Simulation summary

When spinel magnesium thioindate is calculated with r²SCAN, the average linear thermal expansivity at T = 300 K is 8.6 10⁻⁶/K, the average linear thermal expansion coefficient between 300 and 1000 K is 9.4 10⁻⁶/K, the full-QHA average linear expansion coefficient α at 300 K is 8.9 10⁻⁶/K, the thermodynamic Gruneisen parameter (300 K) is 1.10, the rate of pressure rise with temperature at constant volume at 300 K is 1.8 MPa/K and the zero-point volume expansion is 0.52 % of volume.
We ran r2SCAN+SOC on p-type transport in Cu3VSeS3 (R3m, no. 160) (remark: The undoped crystal's own electrons and holes change the coefficient by 10 μV/K or more up to 10¹⁸ per cm³ at 900 K, and the second set's often at heavier doping and lower temperature too. Those values hang on the gap, and on giving electrons and holes the same relaxation time. r2SCAN usually makes a gap too narrow. HSE06 gives these bands a gap of 1.88 eV) and found that its thermopower at 900 K for a doping level of 1e+18 cm⁻³ is 626 uV/K, its thermopower at 900 K for a doping level of 1e+19 cm⁻³ is 536 uV/K, its thermopower at 900 K for a doping level of 1e+20 cm⁻³ is 341 uV/K and its thermopower at 900 K for a doping level of 1e+21 cm⁻³ is 157 uV/K.
When CoVO3 (P-1, no. 2) is calculated with r2SCAN+U, the computed minimum direct energy gap is 1.36 eV.
When ZrCuGeAs (P4/nmm, no. 129) is calculated with r²SCAN, the shortest Cu–As bond length is 2.50 angstrom, the smallest germanium–germanium separation d_min is 2.62 angstrom and the shortest Zr–As bond length is 2.80 angstrom.
We ran r2SCAN+SOC on n-type conduction in AuCdSb (F-43m, no. 216) (remark: The undoped crystal's own electrons and holes change the coefficient by 10 μV/K or more up to 10²¹ per cm³ at 300 K, up to 10²¹ at 600 K and up to 10²¹ at 900 K, and the second set's often at heavier doping and lower temperature too. Those values, of which some even have their sign reversed, hang on the overlap, and on giving electrons and holes the same relaxation time. r2SCAN can close a real gap. HSE06 gives these bands no gap) and found that its thermopower at 300 K for a doping level of 1e+18 cm⁻³ is 2 uV/K, its thermopower at 300 K for a doping level of 1e+19 cm⁻³ is 2 uV/K, its thermopower at 300 K for a doping level of 1e+20 cm⁻³ is 1 uV/K and its thermopower at 300 K for a doping level of 1e+21 cm⁻³ is -2 uV/K.
We ran HSE06+SOC on n-type conduction in ordered Mg0.25Cd0.75Te (I-42m, no. 121) and found that its (S²σ/τ)_max at T = 300 K is 1.4 ×10¹⁰ W/(m K² s), its (S²σ/τ)_max at T = 600 K is 3.9 ×10¹⁰ W/(m K² s) and its (S²σ/τ)_max at T = 900 K is 6.9 ×10¹⁰ W/(m K² s).
We ran r2SCAN+rVV10 on K6IBr5 (C2/m, no. 12) and found that its vibrational Helmholtz energy A_vib at 50 K is 16 meV atom⁻¹, its vibrational Helmholtz energy A_vib at 100 K is 7 meV atom⁻¹, its vibrational Helmholtz energy A_vib at 200 K is -25 meV atom⁻¹, its vibrational Helmholtz energy A_vib at 298 K is -68 meV atom⁻¹, its vibrational Helmholtz energy A_vib at 600 K is -247 meV atom⁻¹ and its vibrational Helmholtz energy A_vib at 1000 K is -544 meV atom⁻¹.
We ran r²SCAN on Ta12MoO33 (C2) and found that its wavenumber ν̃ of the most intense IR line is 527 cm^-1, its intensity of the strongest IR band is 9001 km/mol, its combined IR intensity of all vibrational modes is 85407 km/mol and its maximum polar-mode LO frequency ωLO is 1039 cm^-1.
We ran HSE06+SOC on n-type conduction in BaGa2Se2S2 (Cccm, no. 66) and found that its maximum power factor per unit relaxation time (PF/τ) for Seebeck magnitudes ≥ 100 μV/K at 300 K is 2.6 ×10¹⁰ W/(m K² s) and its maximum power factor per unit relaxation time (PF/τ) for Seebeck magnitudes ≥ 100 μV/K at 600 K is 11 ×10¹⁰ W/(m K² s).
When Pb2Ti3O8 (C2/m, no. 12) is calculated with r2SCAN+SOC, the electrical conductivity per relaxation time σ/τ of the undoped material at 900 K is 7e-05 ×10¹⁸ per Ω m s.
When Na2Cu2Si4O11·2H2O (P-1) is calculated with r²SCAN, the shortest H–O bond length is 0.96 angstrom, the shortest Si–O bond length is 1.59 angstrom, the shortest Cu–O bond length is 1.92 angstrom and the shortest Na–O bond length is 2.31 angstrom.
When ordered MgTe0.8S0.2 (P3m1, no. 156) is calculated with r2SCAN+rVV10 (remark: without LO-TO splitting), the highest phonon wavenumber at q = 0 (without LO–TO splitting) is 388 cm^-1.
When AlB2-type scandium diboride (P6/mmm, no. 191) is calculated with r²SCAN, the ρ(300 K) is 9 μΩ-cm. Measurements on it find a resistivity of 15 μΩ cm (295 K).
When silver iron disulfide (I-42d, no. 122) is calculated with r2SCAN and HSE06, the maximum polar-mode LO frequency ωLO is 412 cm^-1.
When wurtzite boron monoarsenide is calculated with r²SCAN (remark: signs depend on the cell's orientation), the EO coefficient r33 is 0.25 pm/V, the EO coefficient r13 is -0.20 pm/V and the EO coefficient r51 is -0.17 pm/V.
We ran r²SCAN on tychite (Na6Mg2(CO3)4(SO4)) and found that its per-axis rms displacement of Na atoms from equilibrium at 298 K is 0.124 angstrom, its per-axis rms displacement of Mg atoms from equilibrium at 298 K is 0.084 angstrom, its per-axis rms displacement of C atoms from equilibrium at 298 K is 0.080 angstrom, its per-axis rms displacement of S atoms from equilibrium at 298 K is 0.095 angstrom and its per-axis rms displacement of O atoms from equilibrium at 298 K is 0.106 angstrom.
When BiInTe (Pnma, no. 62) is calculated with r2SCAN+rVV10, the maximum phonon wavenumber is 178 cm^-1, the mean phonon frequency is 94 cm^-1, the first-moment Debye temperature is 181 K, the maximum phonon gap is 16 cm^-1, the ZPVE is 17.5 meV atom⁻¹ and the cv at 298 K is 0.162 J/g·K.
When barium indium oxide (C2/m, no. 12) is calculated with HSE06, the optical dielectric constant is 3.83, the refraction index is 1.96, the Δn is 0.091, the normal-incidence reflectance below the band gap is 0.105 and the electronic polarizability αe is 17.9 Å³ per formula unit.
We ran r2SCAN+U and HSE06 on MnTa3(PO4)6 (P1, no. 1) (remark: signs depend on the cell's orientation) and found that its piezoelectric polarisation per unit strain, e21 is 0.22 C/m², its piezoelectric polarisation per unit strain, e22 is -0.15 C/m², its piezoelectric polarisation per unit strain, e23 is 0.09 C/m², its piezoelectric polarisation per unit strain, e24 is 0.28 C/m², its piezoelectric polarisation per unit strain, e25 is -0.06 C/m² and its piezoelectric polarisation per unit strain, e26 is 0.15 C/m².
We ran r²SCAN on orthorhombic perovskite strontium zirconium oxide (Pnma, no. 62) and found that its per-axis rms displacement of Sr atoms from equilibrium at 0 K is 0.042 angstrom, its per-axis rms displacement of Zr atoms from equilibrium at 0 K is 0.032 angstrom and its per-axis rms displacement of O atoms from equilibrium at 0 K is 0.060 angstrom.
When iron orthotantalate (Pbcn, no. 60) (at T = 600 K) is calculated with r2SCAN+U, the median MFP of heat-carrying phonons is 12 nm, the κ-weighted median phonon speed is 2.9 km/s and the median lifetime of heat-carrying phonons is 4.3 ps.
When Li2GeF6 (P321) is calculated with r²SCAN, the elastic tensor component C11 is 100 GPa, the elastic tensor component C12 is 35.6 GPa, the elastic tensor component C13 is 27.5 GPa, the elastic tensor component C33 is 75.2 GPa, the elastic tensor component C44 is 24.6 GPa and the elastic tensor component C14 is 1.2 GPa.
We ran r²SCAN on SrMgSF2 (P4mm, no. 99) (remark: signs depend on the cell's orientation) and found that its ionic contribution to the electro-optic coefficient r13 is 1.10 pm/V, its ionic contribution to the electro-optic coefficient r51 is 0.62 pm/V and its ionic contribution to the electro-optic coefficient r33 is 0.18 pm/V.
When MgCdTe2 (I-42d, no. 122) is calculated with r2SCAN and r2SCAN+rVV10, the optical dielectric constant is 6.01, the vibrational part of the static dielectric constant is 2.61, the refraction index is 2.45, the Δn is 0.003, the normal-incidence reflectance below the band gap is 0.177 and the electronic polarizability αe is 20.3 Å³ per formula unit.